Simulation summary

Mo2 Se6 V1 (Cm, monoclinic) / r2SCAN+D3(BJ) / computed energy gap 0.00 eV
Nb1 Zn5 Zr4(110) slab (P4/mmm, tetragonal), 9.5 Å film / HSEsol (remark: doubtful: it includes the strain energy of another functional's geometry) / surface energy per unit area 1.91 J/m^2
HfPd2 (I4/mmm) / GGA-PBEsol (remark: doubtful: it relaxed to a cell whose proportions differ from the given one's by over 8%) / density of electronic states g(E) within roughly 0.4 eV on either side of the Fermi level 0.562 states/eV per atom
P-Ti3AlC, vanadium dopant on a Ti site, 1 in 24 / r²SCAN / density of electronic states g(E) within roughly 0.4 eV on either side of the Fermi level 0.683 states/eV per atom
O1 Pb2 Ti6 (P-3m1, trigonal) / rMS-RPBEl / density of electronic states g(E) within roughly 0.4 eV on either side of the Fermi level 0.983 states/eV per atom
La2 Mo1 O6 (I4_1/acd, tetragonal), Pt dopant on a Mo site, 1 in 4 / M05 (remark: doubtful) / computed largest energy gap near the Fermi level 2.299 eV; vs measured: La2 Mo1 O6 (I41/acd): optical gap 3.65 eV (at an unstated temperature, by reflection spectroscopy, on a powder)
LaRuIn5 (P4/mmm), neutral Ru interstitial, 28-atom cell, from the pure elements / r2SCAN+SOC / formation energy 1.12 eV
Pt8Au (I4/mmm), Ga substituting for Pt (next to 1 Au and 11 Pt), 1 in 24 / SevenNet-0 (machine-learned potential) / substitutional energy -1.63 eV
Al1 Nb1 Rh2 (P4/mmm, tetragonal) / PET-OMat-S (machine-learned potential) / softest optical mode frequency at q = 0 (negative if unstable) 126.8 cm^-1
Ag2 Ba1 Se2 Si1 Te2(110) slab (Fmm2, orthorhombic), 14.5 Å film / SCAN / ionization potential 5.20 eV
Ba1 O8 V3 (P2_1/m, monoclinic), Ga dopant on a vanadium site (site 3 of 3), 1 in 12 / r²SCAN / a 7.416 Å / unit-cell parameter b 5.515 Å / length of lattice vector c 8.236 Å / average distance from the dopant site to its nearest neighbor 1.838 Å / lattice volume change on a per-atom basis 0.011 %
MgPb2HgSe4 (I-42m) / evGW0@r2SCAN / computed energy gap 1.42 eV
Au2 Cu1(001) slab (I4/mmm, tetragonal), 21.9 Å film / r²SCAN / surface energy per unit area 0.84 J/m^2
D1a WNi4 / GGA-PBEsol / computed energy gap 0.00 eV
1T-ZrTe2 (P-3m1), Sb substituting for Zr, 1 in 9 / vdW-DF3-opt2 / density of electronic states g(E) within roughly 0.4 eV on either side of the Fermi level 0.331 states/eV per atom
Bi1 Cu1, In dopant on a Bi site (11-fold site) in a sheet, 1 in 16 / r2SCAN+SOC (remark: doubtful: it includes the strain energy of another functional's geometry) / substitutional energy 0.07 eV
Co1 Si2 Zr1 (Immm, orthorhombic), vanadium dopant on a Zr site (14-fold site), 1 in 8 / GGA-PBEsol (remark: doubtful: it relaxed to a cell whose proportions differ from the given one's by over 8%) / density of electronic states g(E) within roughly 0.4 eV on either side of the Fermi level 0.416 states/eV per atom / spin polarization ratio near the Fermi energy 7.62 % / total magnetic moment per cell 0.926 μ_B / maximum site-projected spin moment 1.062 μ_B
In3Ga3SSe5, Zn substituting for Ga (next to 1 In, 2 S and 1 Se) in a sheet, 1 in 9 / r2SCAN+rVV10 / EA 5.55 eV
tetragonal lead titanium oxide, Re dopant on a Pb site, 1 in 8 / r²SCAN / a 3.878 Å / length of lattice vector c 4.408 Å / average nearest-neighbor distance at the 8-coordinate dopant site 2.454 Å / lattice volume change on a per-atom basis 0.051 %
Au2 Cu1 Ni3 Sn6 (P-3m1, trigonal) / GGA-PBEsol / K_0 112 GPa
RhCoPt2 (R-3m), (11-20) surface, 8.1 Å film / HSE / computed energy gap 0.00 eV
Mg4 O16 S3 Te1 (P-43m, cubic) / SCAN0 / energy at which optical absorption first reaches 10 per micrometre 7.972 eV / R at 589 nm 2.143 % / refractive index at a wavelength of 589 nm 1.343 / 589 nm extinction coefficient 0.000 / refractive index at a wavelength of 193 nm 1.437 / 193 nm extinction coefficient 0.000
Fe1 Ru2 Ta1 (Fm-3m, cubic), neutral missing Ru atom, 32-atom cell, from the pure elements / GGA-PBEsol / formation energy 2.00 eV
RbBiF6 (R-3), (11-20) surface, 7.8 Å film / HSE / computed smallest valence-to-conduction band gap at the same k-point 5.546 eV